DFT results

formula  space group  lab value  theory  remark  result
hexagonal gallium telluride  P6_3/mmc, no. 194  GaTe (P63/mmc): smallest direct gap 1.45 eV (film, optical transmission)  r2SCAN meta-GGA  -  electronic band gap at the r2SCAN level without SOC 0.54 eV
As4HfNi3PdZr2  Pm, no. 6  -  r2SCAN meta-GGA  metallic, and in good metals electrons carry most of the heat  B/G 2.16; longitudinal wave speed c_L 5.14 km s⁻¹; speed of sound (transverse waves) 2.75 km s⁻¹; average sound velocity 3.07 km s⁻¹; Debye temperature θ_D 359 K; minimum phonon thermal conductivity 0.91 W/m-K
Ta7In  Cmmm  -  r2SCAN meta-GGA  -  density of states at the Fermi level 0.71 per eV per atom
AsNiSe  Pca2_1, no. 29  -  r2SCAN meta-GGA  -  formation energy from the elements -0.31 eV per atom
Cu3Ta4  P6/mmm, no. 191  -  r2SCAN meta-GGA  -  shear elastic modulus 95.0 GPa; elastic modulus (E) 246 GPa; transverse contraction ratio 0.30; crystallographic density D_x 14.3 g/cm3; modulus of hydrostatic compression 201 GPa; A^U 0.23
N4SiSnZn2  I-4, no. 82  -  r2SCAN meta-GGA  -  slope of E_g versus pressure 27.5 meV/GPa; calculated hydrostatic deformation potential of the gap (dE_g/dlnV) -4.96 eV; calculated volume deformation potential of the minimum direct band gap -4.36 eV; modulus of hydrostatic compression 180 GPa
Br4CaEu  P2/m, no. 10  -  HSE06 hybrid DFT  -  calculated band gap 3.33 eV
Ga3Pt4SbSr2  P-4m2, no. 115  -  r2SCAN meta-GGA  -  Pt–Ga nearest-neighbor distance 2.51 Å; Pt–Sb nearest-neighbor distance 2.63 Å; Sr–Pt nearest-neighbor distance 3.32 Å
Cl4FO2U2  Cmmm, no. 65  -  r2SCAN+U  -  magnitude of C_Q(Cl) 12.3 MHz; highest zero-field quadrupole resonance frequency of the Cl nuclei 6.42 MHz; principal EFG component V_zz at the F site 7.31 ×10²¹ V/m²; (V_xx − V_yy)/V_zz at the F site 0.09
AgBr6Zr  C2/m, no. 12  -  r2SCAN+rVV10  -  hole effective mass along [101] 1.0 m0; hole eff. mass (b direction) 3.5 m0; hole mass 2° off [10−1] 4.4 m0
Cl2F4ReTl2  C2/m, no. 12  -  r2SCAN+rVV10  -  Re–F nearest-neighbor distance 1.96 Å; Re–Cl nearest-neighbor distance 2.36 Å; Tl–F nearest-neighbor distance 2.85 Å
Cu4Sn4Ti3  Immm, no. 71  -  r2SCAN meta-GGA  -  occupation n_3d per Ti atom 2.9; band center ε_3d − E_F of occupied Ti states -1.56 eV; occupation n_3d per Cu atom 9.7; band center ε_3d − E_F of occupied Cu states -3.81 eV; occupation n_5s per Sn atom 1.4; band center ε_5s − E_F of occupied Sn states -8.42 eV
Br6HK2Sc  P-1, no. 2  -  r2SCAN+rVV10  -  hole effective mass m_h* at 9° from [010] 1.5 m0; hole effective mass at 5° from the a axis 7.2 m0; effective mass of holes at 5° to the ab-plane normal 30 m0
BaCaZn2  Pmc2_1, no. 26  -  r2SCAN meta-GGA  -  principal EFG component V_zz at the Ba site -9.86 ×10²¹ V/m²; (V_xx − V_yy)/V_zz at the Ba site 0.05; magnitude of C_Q(Ba) 56.3 MHz; highest zero-field quadrupole resonance frequency of the Ba nuclei 28.1 MHz; principal EFG component V_zz at the Ca site -3.02 ×10²¹ V/m²; (V_xx − V_yy)/V_zz at the Ca site 0.99
Sr3In2Sn9  Immm  -  r2SCAN meta-GGA  -  real part ε_1 of the complex permittivity for 633 nm light -12; imaginary part of the dielectric function at 633 nm 27
F4GaNa  Pbcn, no. 60  -  r2SCAN meta-GGA  -  average volume per atom 12.2 Å³/atom